| Crystal | Symmetry | System | Functional | Result | experimental value |
|---|---|---|---|---|---|
| In2AlP2Sb | Imm2 | (010) surface, 6.3 Å film | PW91 | E_vac − EF 4.67 eV | - |
| CoPd | P-6m2 | (11-20) surface, 7.9 Å film | PBEsol | magnetic moment per atom 1.15 μB per atom | - |
| Heusler MnCo2Ge | - | (110)-oriented surface, slab thickness = 6.0 Å | PBEsol | surface energy σ 2.20 J/m^2 | - |
| ordered Sc0.5Al0.5N | P4/mmm, #123 | - | PET-OMat-S (machine-learned potential) | enthalpy of formation -1.44 eV atom⁻¹ | - |
| AuAg9Bi2 | Cmmm | - | r2SCAN | enthalpy of formation 0.06 eV atom⁻¹ | - |
| CsCd4As3 | P4/mmm, #123 | strontium incorporated on the cesium sublattice, 1 out of 4 | LDA | calculated E_gap (HOMO-LUMO) 0.000 eV | - |
| GaSb | - | (10-10) film, about 11 Å thick, with As for the outermost Sb | HSE06@PBE | E_vac − E_CBM 3.92 eV | - |
| TiRh | P-6m2, #187 | - | PET-MAD-S 1.6 (machine-learned potential) | volume 15.1 A^3/atom | TiRh (P4/mmm): volume = 14.60 Å³/atom (diffraction) |
| Ta2NbW3 | Pm, #6 | - | PBE | DOS within ~0.4 eV of EF 0.687 states/eV per atom; ΔE_mix vs. Amm2 NbW and Amm2 TaW -10.24 meV atom⁻¹ | - |
| Hg2Zn3S4Se | Imm2 | - | PET-MAD-S 1.6 (machine-learned potential) | shear modulus (VRH average) 21.49 GPa; E_Hill 57.99 GPa; polycrystalline Poisson's ratio ν (Hill average) 0.349; aggregate compressional wave velocity VP 3.966 km/s; transverse acoustic velocity vT in polycrystalline form 1.908 km/s; Debye temperature from elastic constants 225.8 K | - |
| ordered Sn0.75Ge0.25O2 | P2, #3 | gallium incorporated on the tin sublattice (site 1 of 3), 1 out of 6 | PBEsol | substitutional energy 1.63 eV | - |
| ordered InSe0.5S0.5 | P1, #1 | neutral sulfur-site vacancy (site 1 of 4), pure-element reservoirs, 32-atom supercell | PBE+D3(BJ) | energy of formation 2.48 eV | - |